Compound & Symmetry & System & Method & Remark & Result & observed \\
\hline
In2AlGaSe6 & P1 & at 4 GPa & r2SCAN+D3(BJ)-ATM & - & volume 24.5 Å³/atom & - \\
1T-HfS₂ & - & +1.5% [112̄0] uniaxial strain & PET-OMat-S+D3(BJ) (machine-learned potential) & - & volume 21.7 Å³/atom & - \\
tetragonal Ba₂Sb & I4/mmm & uniaxial strain ∥ [110]: -1.5%, transverse dimensions constant & DFT (r2SCAN) & - & mean distance to the nearest neighbour 3.571 Å; shortest distance from Ba to its first shell of neighbours 3.536 Å; longest distance from Ba to its first shell of neighbours 3.812 Å & - \\
tetragonal CuMg₄Ni & I422 & - & DFT (PBEsol) & - & shear modulus (Hill average) 28.67 GPa; Young's modulus (Hill average) 74.79 GPa; elastic constant C11 88.43 GPa; elastic constant C12 63.42 GPa; elastic constant C13 40.63 GPa; elastic constant C33 107.6 GPa & - \\
orthorhombic PtRhVW & Pmmm & - & hybrid DFT (HSE06) & - & lowest optical phonon at the zone centre (negative if imaginary) 114.5 cm⁻¹ & - \\
tetragonal BiNb₂O₈Sb & I4̄ & - & r2SCAN+D3(BJ)-ATM & doubtful: the cell and its end members may not have kept one structure & energy of mixing from BiNbO4 and SbNbO4 in the I41/a structure 2.313 meV/atom & - \\
L10 IrV & P4/mmm & under biaxial strain of +1% in the (100) plane & hybrid DFT (HSE06) & - & volume 13.6 Å³/atom & unstrained IrV (P4/mmm): volume 13.79 Å³/atom (diffraction) \\
tetragonal AuHf₂W & P4/mmm & - & hybrid DFT (HSE06) & - & density of states within about 0.2 eV of the Fermi level 0.648 states/eV per atom; mean Fermi velocity 4.748 10⁵ m/s; shear modulus (Hill average) 54.11 GPa; Young's modulus (Hill average) 145.8 GPa; elastic constant C11 239.0 GPa; elastic constant C12 142.1 GPa & - \\
orthorhombic Cd₆MgO₇ & Imm2 & - & r2SCAN+D4 & - & mean electron mass 0.10 m_e & - \\
cubic AlCl₆Cs₂K & Fm3̄m & - & r2SCAN+D3(BJ) & - & lowest optical phonon at the zone centre (negative if imaginary) 34.33 cm⁻¹; mean electronic relative permittivity 2.628; long-wavelength refractive index (mean over directions) 1.621; birefringence (extraordinary less ordinary index) 0.000 & - \\
orthorhombic Ag₄AlTi & Cmmm & - & r2SCAN+SOC & - & density of states within about 0.2 eV of the Fermi level 0.381 states/eV per atom & - \\
monoclinic Au₂Br₃IRb₆ & C2 & constrained to the Cs₆Au₂IBr₃ lattice & DFT (r2SCAN) & - & mean distance to the nearest neighbour 3.625 Å; mean distance from the Rb site to its 6 nearest neighbours 3.695 Å & - \\
L12 NbRh₃ & - & under biaxial strain of -1.5% in the (110) plane & PET-OMat-S (machine-learned potential) & - & energy relative to the unstrained cell 10.75 meV/atom; mean in-plane stress, positive in tension -7.880 GPa & - \\
Cu5Ge & C2/m & - & hybrid DFT (HSE06) & - & density of states within about 0.2 eV of the Fermi level 0.216 states/eV per atom & - \\
CeCuGe & P63/mmc & -1.6% biaxial strain in the (0001) plane & DFT (r2SCAN) & - & computed band gap 0.00 eV & - \\
tetragonal CuHfMo & P4/nmm & - & AM05 & - & energy of formation -0.15 eV/atom & - \\
NbTa2W3 & Amm2 & - & PET-MAD-S 1.6 (machine-learned potential) & - & energy of formation -0.06 eV/atom & - \\
rhombohedral FeHf₂LiO₆ & R3 & constrained to the LiFeTi₂O₆ lattice & PBEsol+SOC & - & net moment 0.10 μB/atom & - \\
CdHg2ZnTe4 & R3m & - & hybrid DFT (HSE06) & - & computed band gap 0.58 eV & - \\
hexagonal CoGa₃Ni₂Zr₃ & P6̄2m & - & DFT (PBEsol) & - & bulk modulus 157 GPa & - \\
rhombohedral FeO₃Sc & R3̄c & - & DFT (r2SCAN) & - & net moment 1.00 μB/atom & - \\
B1 InN & - & - & DFT (PBEsol) & doubtful: the gap is so narrow that the bands may be crossed or inverted & computed band gap 0.04 eV & InN (phase not stated): band gap 0.7 eV (typical value) \\
tetragonal CaS₄Sr₃ & P4/mmm & - & DFT (PBEsol) & - & static permittivity 12.4 & - \\
CS14 & R-3m & at 4.5 GPa & vdW-DF-cx & without LO-TO splitting & top optical phonon 1503 cm-1 & - \\